{"formula": "PdTaNbS6", "case": "sheet, +6% uniaxial strain along a shortest lattice vector, other dimensions held", "xc": "GGA-PBEsol", "N(E) within ~0.2 eV of EF [states/eV per atom]": 0.117, "E(ε) − E(0) [meV atom⁻¹]": 36.91, "uniaxial stress (tension positive) [N/m]": 5.836}
{"formula": "GaB3N2As2", "sg": "P3m1, #156", "case": "lattice fixed to that of GaB3N2P2", "xc": "GGA-PBEsol", "N(E) within ~0.2 eV of EF [states/eV per atom]": 0.061}
{"formula": "bct Sn", "sg": "I4/mmm", "experiment": "volume 29.51 Å³/atom (diffraction)", "xc": "GGA-PBEsol", "volume per atom [Å3/atom]": 27}
{"formula": "plumbous iodide (PbI2)", "case": "2D sheet", "xc": "GGA-PBE", "enthalpy of formation [eV/atom]": -0.9}
{"formula": "Pb4Zn2Se4TeS", "sg": "Amm2", "xc": "GGA-PBEsol", "remark": "doubtful", "N(E) within ~0.4 eV of EF [states/eV per atom]": 0.082}
{"formula": "CuY3S3TeSe", "sg": "P-6, #174", "xc": "GGA-PBEsol", "volumetric mass density [g/cm³]": 3.391, "mean nearest-neighbor separation [Å]": 2.454, "a-axis lattice constant [Å]": 9.134, "lattice constant c [Å]": 4.290, "average Cu-site bond length (3 nearest neighbors) [Å]": 2.182}
{"formula": "AgInSn", "sg": "F-43m, #216", "xc": "PET-OMAD-S (machine-learned potential)", "enthalpy of formation [eV/atom]": 0.1}
{"formula": "B2 ScCd", "xc": "GGA-PBEsol", "N(E) within ~0.2 eV of EF [states/eV per atom]": 1.106, "mean carrier speed at the Fermi energy [10⁵ m/s]": 3.095}